ordered Sn1.5Ge0.5C (Imm2, no. 44)
functional: optB88-vdW
calculated electronic band gap: 0.00 eV

phosphorus triiodide (R-3, no. 148)
functional: r2SCAN+rVV10
calculated electronic band gap: 2.15 eV

CuGaO4Si (Cc, no. 9), +0.5% (001) biaxial strain
functional: HSE06 hybrid DFT
calculated electronic band gap: 1.83 eV

InAl2P2As (P3m1), +3.38% shear strain between [1-100] and [11-20]
functional: GW (G0W0 from PBE)
calculated electronic band gap: 0.97 eV

ordered GeSe0.5Te0.5, 2D sheet, +2% in-plane uniaxial strain perpendicular to the shortest lattice vector, other dimensions fixed
functional: GLLB-SC
calculated electronic band gap: 1.17 eV

CdZnO2 (P-6m2)
functional: MS2
calculated electronic band gap: 0.00 eV

BeCd2HgSe4 (Pmm2, no. 25)
functional: HSE06@PBE
calculated electronic band gap: 1.32 eV

ordered Rb0.6Na0.4Br (I4/mmm, no. 139), ε_biax = +4.5% in the (001) plane, all other strains zero
functional: HSE06 hybrid DFT
calculated electronic band gap: 4.79 eV

Pd3Rb2Te4 (Fddd, no. 70)
functional: DFT (PBEsol)
calculated electronic band gap: 0.40 eV

Al4PtRh (P4/mmm, no. 123)
functional: DFT (PBEsol)
calculated electronic band gap: 0.00 eV

CoNi3Si8 (Cmmm, no. 65), +4.5% axial strain in the [010] direction
functional: DFT (PBE)
calculated electronic band gap: 0.00 eV

Cu3In2O6Sc (C2/m, no. 12), +1.2% (001) biaxial strain
functional: DFT (PBEsol)
calculated electronic band gap: 0.98 eV

C54 titanium disilicide (Fddd, no. 70), -3% (010) biaxial strain
functional: optB86b-vdW
calculated electronic band gap: 0.00 eV
measured: unstrained TiSi2 (face-centred orthorhombic, Fddd): band gap = 0 eV (a metal, no gap)

WGe2 (I4/mmm), +1.5% shear strain between [100] and [001]
functional: DFT (PBEsol)
calculated electronic band gap: 0.00 eV

NaCl-type strontium selenide
functional: GW (G0W0 from PBE)
calculated electronic band gap: 3.63 eV
measured: band gap = 3.81 eV (NaCl structure, 2 K, indirect, X-Gamma)

Hf2O8VW (Cmmm, no. 65)
functional: DFT-LDA
calculated electronic band gap: 0.00 eV

Zr3Ti2O10 (I4/mmm), at 1.5 GPa
functional: r2SCAN meta-GGA
calculated electronic band gap: 1.75 eV

Ge2SbScTe5 (P3m1, no. 156), +1% axial strain in the [11-20] direction
functional: rev-vdW-DF2
remark: doubtful: the k-points may have missed a band edge, or a crossing of bands
calculated electronic band gap: 0.39 eV

YSc4N5 (R-3m), -0.5% uniaxial strain along [0001]
functional: DFT (PBEsol)
calculated electronic band gap: 0.00 eV

ordered AlAs0.75Sb0.25 (Amm2, no. 38)
functional: HSEsol
calculated electronic band gap: 1.44 eV

La3O6Sc (P3m1, no. 156)
functional: LAK
calculated electronic band gap: 3.94 eV

BiMnNa (P4/nmm, no. 129)
functional: HSE06 hybrid DFT
calculated electronic band gap: 1.11 eV

AgCl2Na (P4/mmm, no. 123), +2.4% (110) biaxial strain
functional: PBE0@PBE
calculated electronic band gap: 3.52 eV

orthorhombic perovskite sodium tantalate (Pnma, no. 62)
functional: HSE06@PBE
calculated electronic band gap: 4.40 eV
measured: band gap = 4.0 eV (perovskite, powder, diffuse reflectance)

ordered As2S1.5Se1.5, 2D sheet, strained +2% along both in-plane axes
functional: PBE+D4
calculated electronic band gap: 0.76 eV

manganese selenate (Cmcm, no. 63), NM calculation
functional: LDA+U
calculated electronic band gap: 0.00 eV

ordered Sn0.8Ge0.2Se2 (P-3m1, no. 164), +2.4% uniaxial deformation along [1-100], cell otherwise fixed
functional: PBEsol+D3
calculated electronic band gap: 0.00 eV

ordered Al0.125In0.125Ga0.75P0.25As0.75 (Cm, no. 8), sheared by +1.5% between the [100] and [010] axes
functional: HSE06@PBE
calculated electronic band gap: 1.44 eV

In2Ga5As7 (R3m), +2% biaxial strain in the (0001) plane, other dimensions held
functional: DFT-LDA
calculated electronic band gap: 0.00 eV

ordered Sn0.125Ge0.875Se (Cm, no. 8), +0.8% (001) biaxial strain
functional: PBE0@PBE
calculated electronic band gap: 2.21 eV

Mo2S8SnTi (C2/m, no. 12), +2.25% uniaxial deformation along [100], cell otherwise fixed
functional: DFT (PBEsol)
calculated electronic band gap: 0.00 eV

GaInN3Y (C2/m, no. 12)
functional: r2SCAN meta-GGA
calculated electronic band gap: 1.07 eV